Within DFT-LDA, ordered GaP0.4As0.6 [I-4m2, no. 119] ((001) biaxial strain, ε = -2.4%) is found to have a m_e* of 0.31 m_e. Within DFT (PBEsol), CdMnSeTe [Cm, no. 8] (remark: doubtful) is found to have a reciprocal of the direction-averaged inverse hole effective mass of 0.365 m_e. Ti2Nb2VN5 [R3m, no. 160] ((0001) biaxial strain, ε = +1%) was studied in DFT (PBEsol), where its average DOS within approximately ±0.2 eV of the Fermi level equals 0.475 states/eV per atom. As measured, unstrained BP (F-43m) has a volume of 11.68 Å³/atom (diffraction). Within SCAN, zinc-blende BP [F-43m] (+3% biaxial strain in the (001) plane) is found to have an average volume per atom of 12.2 Å³/atom. Within HSE06@PBE, AlGe2TaO6 [Fm-3m, no. 225] (at 7.5 GPa) is found to have a calculated E_g^dir of 3.160 eV. Within DFT (PBEsol), GaAl3N4 [Cm] (-1.2% biaxial strain in the (001) plane) is found to have a first-shell Al bond distance (max.) of 1.900 Å and a strain along the (001) plane normal of 0.851 %. HfNb4C5 [R-3m, no. 166] ((0001) biaxial strain, ε = +2.4%) was studied in PW91 (remark: doubtful), where its average DOS within approximately ±0.2 eV of the Fermi level equals 0.244 states/eV per atom. Within GFN1-xTB (tight binding), ordered Sn0.5Ge2.5C [P3m1, no. 156] is found to have a lowest q = 0 optical phonon frequency ν_opt (minus sign if imaginary) of -482.0 cm⁻¹. Within MACE-MPA-0 (machine-learned potential), MnCo2Pd5 [Pm, no. 6] is found to have an average volume per atom of 14.4 Å³/atom. When Ag (Fm-3m) is measured, the volume is 17.05 Å³/atom (293 K, diffraction). Within AM05, Ag [R-3m] is found to have an average volume per atom of 16.7 Å³/atom. Within PET-OMat-S (machine-learned potential), ordered Ge1.5Si1.5N4 [R-3m, no. 166] (+3.6% uniaxial strain parallel to [1-100]) is found to have a strain energy of 18.13 meV/atom and a uniaxial stress σ (positive in tension) of 16.78 GPa. Within DFT (PBEsol), a nanosheet of SnPbSSe (remark: doubtful) is found to have a VBM depth below vacuum of 3.75 eV. GaAl2BP4 [Pmm2] was studied in DFT (PBEsol) (remark: doubtful), where its static k value equals 11.8. wurtzite ZnSe [P63mc] (+3% biaxial strain in the (0001) plane, other dimensions held) was studied in DFT (PBE), where its strain energy equals 14.20 meV/atom and its avg. in-plane stress (+ = tension) equals 3.598 GPa. Within PW91, KBiTe2 [R-3m, no. 166] (fixed TlBiTe2 cell) is found to have an elastic tensor component C33 of 41.33 GPa, an elastic tensor component C44 of 22.54 GPa, a Voigt-Reuss-Hill Poisson ratio ν_VRH of 0.287, an aggregate compressional wave velocity V_P of 3.016 km s⁻¹, a speed of sound (shear waves, polycrystal) of 1.649 km s⁻¹ and an elastic Debye temperature θ_D of 165.5 K. Within DFT (r2SCAN), MgZn7O8 [Pm] (remark: doubtful: it includes the strain energy of another functional's geometry) is found to have an enthalpy of formation of -1.81 eV/atom. Within PET-OMat-S (machine-learned potential), Fe3Pd [P-3m1] is found to have an enthalpy of formation of 0.08 eV/atom. Within PET-OMat-S+D3(BJ) (machine-learned potential), monoclinic aluminum niobate [C2/m, no. 12] (+1% uniaxial strain parallel to [100]) is found to have an average volume per atom of 12.1 Å³/atom. CdGeO2Br2 [Pmm2, no. 25] was studied in DFT-LDA (remark: doubtful), where its average DOS within approximately ±0.2 eV of the Fermi level equals 0.060 states/eV per atom. Ta2NbN3 [P-6m2, no. 187] was studied in MACE-MPA-0 (machine-learned potential), where its B_0 equals 403 GPa. Within PET-OMAD-S+D3(BJ) (machine-learned potential), orthorhombic perovskite potassium niobate (+2% uniaxial strain parallel to [100]) is found to have a strain energy of 4.806 meV/atom and a uniaxial stress σ (positive in tension) of 6.222 GPa. Within DFT (PBE), WMo3Se4Te4 [Pm] (+2.25% biaxial strain in the (001) plane) is found to have a calculated band gap E_g of 0.47 eV. As measured, MnTe (NiAs type, P63/mmc) has an ordered moment of 5 μB (for Mn). manganese telluride (MnTe) [Cmc2_1, no. 36] was studied in RPBE, where its maximum atom-resolved spin moment equals 4.064 μB. A nanosheet of PtAsF (uniaxially strained in-plane by +3%, normal to a shortest lattice vector) was studied in DFT (PBEsol), where its strain energy equals 3.700 meV/atom and its σ_2D (uniaxial, tensile positive) equals 1.298 N/m.